crystal  space group  system  method  remark  result  experimental value
Sr2ZrTiO6  P4/mmm  -  SevenNet-0 (machine-learned potential)  -  volume per atom 13.5 Å3/atom  -
SiP  -  arsenic replacing phosphorus (As_P) (site 3 of 3) in a sheet, 1/18 substitution  LDA  doubtful: it includes the strain energy of another functional's geometry  substitution energy 0.22 eV  -
In3PAs2(100)  Imm2  slab thickness = 6.4 Å  HSE06  -  E_vac − E_VBM 5.38 eV  -
Mg3SSe2(10-10)  P-3m1  slab thickness = 9.8 Å  PBEsol  -  electron affinity 3.71 eV  -
ZrO2  Pnma  -  PBEsol  -  volume per atom 21.0 Å3/atom  ZrO2 (P21/c): volume 11.72 Å³/atom (diffraction)
NiRhAs  P4/nmm  neutral arsenic-on-rhodium antisite (As_Rh), relative to the pure elements, supercell of 24 atoms  PBEsol  -  energy of formation 2.94 eV  -
ordered Sn0.125Si0.875C  Pm  neutral hydrogen in an interstitial position (H_i), calculated in a cell of 32 atoms  PBE+D3  -  calculated largest energy gap near the Fermi level 1.852 eV; calculated gap between the highest occupied and lowest unoccupied levels 0.000 eV  -
GaAl2P3  P3m1  -  GFN1-xTB (tight binding)  -  single-crystal elastic constant C44 31.59 GPa  -
CrNaSe2(11-20)  R-3m  slab thickness = 7.3 Å  r²SCAN  -  E_vac − E_VBM 4.59 eV  -
ScAlO3  C2/m  -  PBEsol  -  mean Al–neighbor distance (4 nearest neighbors) 1.787 angstrom  -
GeSiC2  R3m  (11-20) surface, 4.8 Å film  PBE  -  work function 4.94 eV  -
CrCuS2(11-20)  R3m  slab thickness = 5.2 Å  PBEsol  -  work function 4.99 eV  -
BN  Fmm2  sheet, 3 layers  LAK  -  electron affinity 1.44 eV  BN (cubic, F-43m): electron affinity -0.3 eV
ZrHfBr3Cl3  P31m  selenium replacing chlorine (Se_Cl), Se doping level: 16.7%  rev-vdW-DF2  -  density of states N(E) averaged over approximately EF ± 0.4 eV 0.131 states/eV per atom  -
BiPd  P63/mmc  lead replacing bismuth (Pb_Bi), 1/16 substitution  PBEsol  -  density of states N(E) averaged over approximately EF ± 0.4 eV 0.516 states/eV per atom  -
wurtzite MgTe(11-20)  P63mc  slab thickness = 4.6 Å  PBEsol  -  mean nearest-neighbour distance 2.729 angstrom; slab thickness between the outermost nuclei 2.731 angstrom; minimum interatomic distance 2.729 angstrom  -